{"compound": "hexagonal Co3Mn", "space_group": "P-6m2", "method": "MACE-MPA-0 (machine-learned potential)", "B0 [GPa]": 184}
{"compound": "rhombohedral AlGaSb2", "space_group": "R3m", "method": "SevenNet-0 (machine-learned potential)", "atomic volume [Å³/atom]": 30.2}
{"compound": "tetragonal IrWO4", "space_group": "P-42_1m", "method": "DFT (PBE)", "lattice parameter a [Å]": 4.639, "lattice constant c [Å]": 6.344, "D_calc [g/cm3]": 10.70, "average nearest-neighbor distance [Å]": 1.966}
{"compound": "L12 CuAu3", "system": "-1% strain applied along the [001] axis", "method": "r²SCAN+D4", "remark": "doubtful", "electronic density of states near the Fermi level (within about 0.2 eV) [states/eV per atom]": 0.314}
{"compound": "tetragonal SnScSe2I", "space_group": "I-4m2", "system": "+3% strain applied along the [001] axis", "method": "DFT (PBE)", "calculated energy band gap [eV]": 0.73}
{"compound": "orthorhombic In8P7As", "space_group": "Fmm2", "system": "(001)-plane biaxial strain: +1%", "method": "DFT (PBEsol)", "atomic volume [Å³/atom]": 26.0}
{"compound": "hcp palladium", "method": "DFT (PBEsol)", "remark": "without LO-TO splitting", "top zone-centre optical mode [1/cm]": 225}
{"compound": "rhombohedral In2TeSe", "space_group": "R3m", "system": "at p = 2 GPa", "method": "r²SCAN+D3(BJ)", "lattice parameter a [Å]": 4.110, "lattice constant c [Å]": 25.05, "D_calc [g/cm3]": 5.930, "average nearest-neighbor distance [Å]": 2.714, "shortest Se–neighbor distance in the first coordination shell [Å]": 2.659, "first-shell Se bond distance (max.) [Å]": 2.659}
{"compound": "trigonal VRe3S5Se3", "space_group": "P3m1", "method": "PBE+D3(BJ)", "E_f [eV per atom]": -0.45}
{"compound": "YTiFe11C", "space_group": "Imm2", "method": "DFT (PBE)", "highest spin magnetic moment among all atomic sites [μ_B]": 2.560}
{"compound": "tetragonal zinc selenide (ZnSe)", "space_group": "P4_2/mnm", "method": "DFT (PBEsol)", "D_calc [g/cm3]": 5.070, "average nearest-neighbor distance [Å]": 2.421, "lattice parameter a [Å]": 6.868, "lattice constant c [Å]": 4.009, "avg. NN distance at the Se site (4 neighbors) [Å]": 2.448, "lab value": "ZnSe (cubic, F-43m): density = 5.26 g/cm³"}
{"compound": "trigonal GeTi3O8", "space_group": "P312", "system": "-1.5% strain applied along the [0001] axis", "method": "DFT (PBEsol)", "lattice parameter a [Å]": 5.831, "lattice constant c [Å]": 18.77, "D_calc [g/cm3]": 2.069, "average nearest-neighbor distance [Å]": 1.773, "shortest Ge–neighbor distance in the first coordination shell [Å]": 1.736, "first-shell Ge bond distance (max.) [Å]": 1.742}
{"compound": "tetragonal VTiO4", "space_group": "I-4m2", "system": "initialized as orthorhombic Pmn2_1", "method": "r2SCAN meta-GGA", "remark": "doubtful: it includes the strain energy of another functional's geometry", "E_f [eV per atom]": -2.92}
{"compound": "monoclinic Zn3Mg2O5", "space_group": "Cm", "system": "(001)-plane biaxial strain: -1%", "method": "r2SCAN meta-GGA", "remark": "doubtful", "hole effective mass mh* harmonically averaged over directions [m_0]": 0.845}
{"compound": "LaVO3", "space_group": "R-3c", "method": "DFT (PBEsol)", "atomic volume [Å³/atom]": 11.7, "lab value": "LaVO3 (Pnma): volume = 12.08 Å³/atom (diffraction)"}
{"compound": "orthorhombic Ti2PbBaO6", "space_group": "Amm2", "system": "-1.6% strain applied along the [001] axis", "method": "DFT (PBEsol)", "lattice parameter a [Å]": 7.893, "lattice parameter b [Å]": 5.633, "lattice constant c [Å]": 5.601, "D_calc [g/cm3]": 7.152, "average nearest-neighbor distance [Å]": 2.039, "shortest Ba–neighbor distance in the first coordination shell [Å]": 2.744}
{"compound": "orthorhombic Al2Ga2NAs3", "space_group": "Amm2", "method": "DFT (PBEsol)", "D_calc [g/cm3]": 4.658, "average nearest-neighbor distance [Å]": 2.214, "lattice parameter a [Å]": 3.743, "lattice parameter b [Å]": 7.644, "lattice constant c [Å]": 10.77, "avg. NN distance at the N site (4 neighbors) [Å]": 2.085}
{"compound": "InGaMgO4", "space_group": "R3m", "system": "+3% biaxial strain in the (0001) plane, other dimensions held", "method": "PET-OMat-S (machine-learned potential)", "E_strained − E_unstrained [meV atom⁻¹]": 21.25, "average in-plane stress (σxx + σyy)/2 (tensile > 0) [GPa]": 8.703}
{"compound": "PtPdNi2", "space_group": "Cm", "system": "spins ferromagnetic", "method": "LAK", "remark": "doubtful: it includes the strain energy of another functional's geometry", "E_f [eV per atom]": -0.04}
{"compound": "orthorhombic GaInSc2N4", "space_group": "Pmm2", "system": "(001)-plane biaxial strain: +1%", "method": "DFT (PBE)", "hole effective mass mh* harmonically averaged over directions [m_0]": 0.625, "E_strained − E_unstrained [meV atom⁻¹]": 2.753, "average in-plane stress (σxx + σyy)/2 (tensile > 0) [GPa]": 3.972}
{"compound": "Ba2SrV6O15", "space_group": "C2", "method": "r2SCAN meta-GGA", "magnetic moment [μ_B/atom]": 0.00}
{"compound": "B20 ruthenium monosilicide", "system": "-3% strain applied along the [111] axis", "method": "PET-OMat-S (machine-learned potential)", "remark": "without LO-TO splitting", "top zone-centre optical mode [1/cm]": 455}
{"compound": "Lu4AlNbO10", "space_group": "Cc", "system": "+3% biaxial strain in the (001) plane", "method": "DFT (PBE)", "first-shell Al bond distance (max.) [Å]": 1.851, "εzz (z normal to the (001) plane) [%]": -2.014}
{"compound": "orthorhombic NbZr2HfSe8", "space_group": "Pmm2", "method": "AM05", "remark": "doubtful: it includes the strain energy of another functional's geometry", "E_f [eV per atom]": -0.87}
{"compound": "orthorhombic Nb2Ru2ZrN5", "space_group": "Imm2", "system": "at p = 15 GPa", "method": "DFT (PBE)", "atomic volume [Å³/atom]": 10.1}
{"compound": "rhombohedral Ga4AsSb3", "space_group": "R3m", "system": "(0001)-plane biaxial strain: +1.5%", "method": "DFT (PBEsol)", "lattice parameter a [Å]": 4.316, "lattice constant c [Å]": 82.40, "D_calc [g/cm3]": 5.389, "average nearest-neighbor distance [Å]": 2.588, "shortest Ga–neighbor distance in the first coordination shell [Å]": 2.455, "first-shell Ga bond distance (max.) [Å]": 2.661}
{"compound": "monoclinic Al5GaP3As3", "space_group": "Cm", "system": "lattice fixed to that of InAl5P3As3", "method": "PBE0@PBE", "calculated minimum direct band gap [eV]": 2.897}
{"compound": "tetragonal Zr2CaBaO6", "space_group": "I-42m", "system": "lattice fixed to that of SrCaZr2O6", "method": "DFT (PBEsol)", "average electron effective mass [m_0]": 1.02}
{"compound": "trigonal Hg2PI", "space_group": "P3m1", "method": "PBE+D3(BJ)", "D_calc [g/cm3]": 7.288, "average nearest-neighbor distance [Å]": 2.617, "lattice parameter a [Å]": 4.371, "lattice constant c [Å]": 7.699, "average distance from the Hg site to the atoms in its nearest-neighbour shell [Å]": 2.508}
{"compound": "orthorhombic VWO4", "space_group": "Cmmm", "system": "ferromagnetic (110) planes stacked antiferromagnetically", "method": "DFT (PBE)", "D_calc [g/cm3]": 7.622, "average nearest-neighbor distance [Å]": 1.970}
{"compound": "orthorhombic CaSrAsI", "space_group": "Pmm2", "system": "lattice fixed to that of SrCaPI", "method": "DFT (PBEsol)", "average nearest-neighbor distance [Å]": 2.873, "avg. NN distance at the As site (4 neighbors) [Å]": 2.802}
{"compound": "GaAlAsSb", "space_group": "R3m", "system": "+1% uniaxial strain along [0001]", "method": "HSE06@PBE", "calculated minimum direct band gap [eV]": 0.990}